Calculated properties

Compound, Symmetry, System, Functional, Result, measured
MgTeO4, "P2/c, No. 13", -, AFQMC on cohesion (against r²SCAN), correction by AFQMC to the cohesive energy -0.05 eV per atom, -
Bi2OSe2, "P4/nmm, No. 129", -, vdW-DF3-opt2, formation energy -0.70 eV per atom, -
Fe5Ni2Li5O12, "C2, No. 5", -, r²SCAN+U, largest atomic moment 3.98 μB; magnetisation 0.00 T; lead of parallel spins over the best other order -80 meV per magnetic atom, -
(102) ordered Sr0.5Ca0.5CO3 surface, "Pmc2_1, No. 26", -, r²SCAN, surface energy 0.54 J/m², -
GaLaTe2, "P2_1/m, No. 11", -, r²SCAN+rVV10, volume 29.4 Å³ per atom, -
TlBiSe2, R-3m, -, HSE, calculated least direct gap 0.50 eV; calculated band gap with spin-orbit coupling 0.12 eV, -
MgCd3Te4, Amm2, (010) surface, r²SCAN+rVV10, surface energy 0.47 J/m², -
ordered Mg0.8Zn0.2O, "I4/m, No. 87", -, r²SCAN, bulk modulus 172 GPa, -
Li2Ca4Si4O13, P-1, -, r²SCAN, formation energy -3.15 eV per atom, -
TiMn2Se4, "Cm, No. 8", -, r²SCAN, volume 21.1 Å³ per atom, -
AlCr2C MAX phase, "P6_3/mmc, No. 194", -, GGA-PBEsol, bulk modulus 203 GPa, "bulk modulus 138 GPa (polycrystal, ultrasonic speeds of sound)"
SnPtZr, "F-43m, No. 216", -, r²SCAN, calculated band gap 1.12 eV, -
LiZnPO4·H2O, Pna21, (110) surface, r²SCAN+rVV10, ionization energy 6.75 eV, -
(131) Hf5ScN6 surface, "C2/m, No. 12", -, r²SCAN, surface energy 1.67 J/m², -
Li6O(PO4)Br, F-43m, (110) surface, r²SCAN, ionization energy 6.07 eV, -
Fe3Mn13, "Amm2, No. 38", -, r²SCAN, volume 13.5 Å³ per atom, -